| Crystal | Symmetry | System | Theory | Remark | Result | experiment |
|---|---|---|---|---|---|---|
| SnWO5 | I4mm | - | DFT (PBEsol) | - | ΔH$_f$ -1.7 eV per atom | - |
| ordered Ti$_{0.5}$Zr$_{0.5}$SiO$_4$ | #119 | - | DFT (PBE) | doubtful: it includes the strain energy of another functional's geometry | ΔH$_f$ -2.9 eV per atom | - |
| GeSiN$_2$O | #8 | - | PBE+D3(BJ) | - | calculated E$_{gap}$ 3.4 eV | - |
| LiSbZr2O6 | P4/mmm | - | AM05 | - | average electron effective mass 0.45 m_e | - |
| T′-La$_2$PdO$_4$ | #139 | pressure: 2 GPa | PET-OMat-S (machine-learned potential) | - | V/N 15 Å^3/atom | La2PdO4 (I4/mmm) at ambient pressure: volume = 14.82 Å³/atom (diffraction) |
| SnZnS$_2$ | #187 | - | GLLB-SC | - | hole effective mass m$_h$* harmonically averaged over directions 0.507 m_e | - |
| MoNbRu$_2$ | #139 | - | r2SCAN meta-GGA | - | D(E) averaged from about 0.2 eV below to about 0.2 eV above E$_F$ 1.158 states/eV per atom; mean Fermi speed 4.534 10⁵ m/s | - |
| ordered ZnHf$_{0.5}$Zr$_{0.5}$O$_3$ | #123 | - | MACE-MPA-0 (machine-learned potential) | without LO-TO splitting | top zone-centre optical mode 776 cm^-1 | - |